Simulation summary

zinc-blende aluminum monophosphide in F-43m, #216, under biaxial strain of +2.25% in the (001) plane, other dimensions fixed / HSE06 / theoretical band gap 2.3 eV [lab value: unstrained AlP (F-43m): band gap = 2.43 eV]
Ag2MgHgAs2S6 in P1, #1 / PBEsol / theoretical band gap 1.2 eV
Sr2SnGeF8 in P4mm, #99 / r2SCAN+rVV10 / theoretical band gap 4.1 eV
niobium(IV) carbide in Fm-3m, #225, in the ZrC lattice / PBEsol+SOC / theoretical band gap 0.0 eV [lab value: unstrained NbC (Fm-3m): band gap = 0 eV (a metal, no gap)]
C15 HfW2 / r²SCAN / theoretical band gap 0.0 eV
WMoSe2Te2 in P3m1, #156, under biaxial strain of +2% in the (0001) plane, other dimensions fixed / PW91 / theoretical band gap 0.4 eV
scandium orthoniobate in P-4m2, #115 / r²SCAN / theoretical band gap 2.3 eV [lab value: ScNbO4 (P2/c): optical gap = 4.8 eV (from a fit with excitons, not a Tauc plot, at room temperature, by diffuse reflectance, on a powder)]
strontium silver zirconium selenide (SrAg2ZrSe4) in Cmm2, #35 / HSE06 / theoretical band gap 1.8 eV
lithium tantalum niobium oxide (Li2TaNbO6) in C2, #5, (001) biaxial strain, ε = -0.75% / HSE06@PBE / theoretical band gap 5.6 eV
Y2ZnP2Br2 in R3m, #160, in the Y2CdP2Br2 lattice / r²SCAN / theoretical band gap 0.5 eV
tantalum(V) oxide in Pmm2, #25 / HSEsol / theoretical band gap 3.4 eV [lab value: Ta2O5 (Amm2): band gap = 4.0 eV (powder, diffuse reflectance)]
Cu2IrGa intermetallic in Fm-3m, #225 / TPSS / theoretical band gap 0.0 eV
potassium bismuth zirconium oxide (KBiZr2O6) in Pmm2, #25 / HSE06@PBE / theoretical band gap 4.8 eV
γ-HAlO2 in Cmc2_1, #36 / GW (G₀W₀@PBE) / theoretical band gap 8.1 eV
Pb2ZrTiO6 in P4mm / PBE0 / theoretical band gap 4.4 eV
Zn2Sc2AlGaO8 in Pm / r²SCAN / theoretical band gap 3.3 eV
WAsI in P-6m2, #187, in the WPI lattice / LDA / theoretical band gap 0.0 eV
Ta2WMo2 intermetallic in Fmmm, #69 / PBE / theoretical band gap 0.0 eV
PbSiGe2 in P-4m2, #115, [110] axis strained uniaxially by -3% / revPBE / theoretical band gap 0.0 eV
indium gallium aluminum oxide (In2GaAlO6) in R3, #146, +2.25% [1-100]/[0001] shear strain / HSE06@PBE / theoretical band gap 3.5 eV
hafnium molybdenum sulfide (HfMoS5) in Pm, #6 / PBE / theoretical band gap 0.0 eV
Mo2SSe2Te in P3m1, #156, (0001) biaxial strain, ε = +1% / rev-vdW-DF2 / theoretical band gap 0.4 eV
titanium monosilicide in Cmmm, #65, (001) biaxial strain, ε = -1.5% / LDA / theoretical band gap 0.0 eV [lab value: unstrained TiSi (Pnma): band gap = 0 eV (metallic, no gap)]
TiSSe in P3m1, on the lattice of SnSSe / rSCAN / theoretical band gap 0.4 eV